Simulation summary

AgPdMn2As2 in P-4m2, (001) surface, 6.5 Å film; PBEsol (remark: not the ground state); net moment: 1.49 μB/atom
Ir1 V1, (110) film, approximately 8 Å thick, with Pt on the outermost Ir sites; PBEsol; net moment: 0.12 μB/atom
Ag1 Cr1 Te2 (11-20) surface in P-3m1, 6.3 Å thick layer; AM05; net moment: 0.75 μB/atom
CrBr3 (chromium tribromide) in R-3; r²SCAN+rVV10; net moment: 0.75 μB/atom; vs lab value: saturation moment per atom = 0.769 μB (rhombohedral layered, single crystal, 2 K, SQUID magnetometry)
Al2 Eu1 Si2 (11-20) surface in P-3m1, 6.3 Å thick layer; PBE; net moment: 1.40 μB/atom
Hf1 S8 V2 Zr1 in C2/m; LDA; net moment: 0.12 μB/atom
MnNi2Si, (110) film, about 8 Å thick, with Fe for the outermost Mn; vdW-DF-C09; net moment: 0.94 μB/atom
L12 Ni3Pd (111) surface, 4.2 Å thick layer; r²SCAN; net moment: 0.66 μB/atom
CaCoNiAs2 in I-4m2; WC; net moment: 0.16 μB/atom
O6 Ru1 Sr2 Zr1 in I4/m; LDA; net moment: 0.20 μB/atom
BaFe2P2O8 in P-1, (100) surface, 12.1 Å film; vdW-DF-C09; net moment: 0.62 μB/atom
PdNi2 in P-3m1, (11-20) surface, 6.6 Å film; r²SCAN; net moment: 0.67 μB/atom